Calculated properties

We ran r²SCAN+rVV10 on TaSSe (P-6m2) and found that its calculated E<sub>gap</sub> is 0.00 eV. In experiments on TaSSe (1T, P-3m1), the band gap is 0 eV (a metal, no gap).

We ran LDA on HfNb<sub>3</sub>S<sub>8</sub> (P2/m) and found that its calculated E<sub>gap</sub> is 0.00 eV.

We ran PBEsol on Ru<sub>2</sub>ZrN<sub>3</sub> (I4/mmm) and found that its calculated E<sub>gap</sub> is 0.00 eV.

We ran PBE on Al<sub>2</sub>SnO<sub>5</sub> (Cmcm) (-0.8% biaxial strain in the (001) plane) and found that its calculated E<sub>gap</sub> is 3.32 eV.

When zinc-blende FeN (F-43m) is calculated with r²SCAN, the calculated E<sub>gap</sub> is 0.00 eV.

We ran SCAN on PbSrHfZrO<sub>6</sub> (F-43m) and found that its calculated E<sub>gap</sub> is 3.41 eV.

When MgZn<sub>3</sub>O<sub>4</sub> (P3m1) is calculated with HSE06, the calculated E<sub>gap</sub> is 2.88 eV. As measured, MgZn3O4 (alloy, P63mc) has a band gap of 3.83 eV (film, optical absorption).

We ran r²SCAN+rVV10 on HfWS<sub>5</sub> (I4mm) and found that its calculated E<sub>gap</sub> is 0.00 eV.

When Rb2LiLuCl6 (R-3m) is calculated with r²SCAN, the calculated E<sub>gap</sub> is 5.86 eV.

When SnSi<sub>2</sub>O<sub>6</sub> (C2) is calculated with GW (G0W0 from PBE), the calculated E<sub>gap</sub> is 6.09 eV.

When AlGaHfMoO8 (Cm) (+2.4% biaxial strain in the (010) plane, other dimensions held) is calculated with HSE06@PBE, the calculated E<sub>gap</sub> is 3.53 eV.

We ran PBEsol on Pb<sub>3</sub>Ti<sub>2</sub>SnO<sub>9</sub> (P4mm) and found that its calculated E<sub>gap</sub> is 1.62 eV.